Calculated properties

We ran rigid-ion Morse (force field) on ZrO2 (P42/nmc, No. 137) (remark: doubtful) and found that its atomic volume is 11.0 Å³/atom. Experimentally, ZrO2 (P42/nmc) has a volume of 11.13 Å³/atom (diffraction). When CuSnAl (Fmmm, No. 69) is calculated with r2SCAN+rVV10, the DOS within ~0.2 eV of EF is 0.344 states/eV per atom. When CaPbPt3O8 (R3m, No. 160) is calculated with DFT (PBEsol), the computed E_gap is 0.33 eV. When Sn2O3H2 (R-3) is calculated with PBE0@PBE (remark: doubtful: the cells may differ in a second way, such as a distortion that only some of them made, so their differences needn't come from the stated change), the computed smallest direct gap is 3.287 eV. When PtMoSe2Te2 (Pm, No. 6) is calculated with TPSS, the DOS within ~0.2 eV of EF is 0.653 states/eV per atom. We ran DFT (PBE) on ScInN2 (P4/mmm, No. 123) and found that its lowest optical-branch frequency at the BZ center (negative for an imaginary mode) is 145.2 cm-1. We ran DFT (PBE) on SnSi6C7 (R3m, No. 160) and found that its CBM effective mass is 0.44 m_0. When K2NiAs2 (Cmcm) is calculated with DFT (PBE) (remark: doubtful: the gap is so narrow that the bands may be crossed or inverted), the computed E_gap is 0.06 eV. When NiMnP (P-62m, No. 189) is calculated with DFT (PBEsol), the DOS within ~0.2 eV of EF is 0.612 states/eV per atom, the degree of spin polarisation around EF is -65.32 % and the largest on-site spin moment is 2.255 μ_B. When HfPtS4 (P2/m) (-3% uniaxial strain along [001]) is calculated with PBE+D3(BJ), the CBM effective mass is 0.44 m_0. We ran DFT (LDA) on PtS2 (P-3m1, No. 164) (+1.6% biaxial strain parallel to (0001)) and found that its atomic volume is 16.6 Å³/atom. Experimentally, unstrained PtS2 (P-3m1) has a volume of 18.26 Å³/atom (diffraction). When MnFeCoNi5 (Pmm2, No. 25) (+0.5% biaxial strain parallel to (001)) is calculated with DFT (PBEsol), the atomic volume is 10.7 Å³/atom. When Re2S3Se (P3m1) is calculated with PBE+D3(BJ), the mass density is 8.765 g/cc, the mean NN distance is 2.414 Å, the a-axis length is 3.133 Å, the cell parameter along the c axis is 12.20 Å and the average nearest-neighbor distance at the 6-coordinate Re site is 2.434 Å. We ran HSE06@PBE on SiGe5N8 (Pm) (+1.6% biaxial strain in the (001) plane) and found that its computed smallest direct gap is 3.840 eV. We ran DFT (r2SCAN) on Cu3Ga (Pm-3m, No. 221) and found that its lowest optical-branch frequency at the BZ center (negative for an imaginary mode) is 156.6 cm-1. We ran PBE0@PBE on HfZrSnSe6 (P3m1) (+2% biaxial strain in the (0001) plane, other dimensions held) and found that its computed E_gap is 1.68 eV.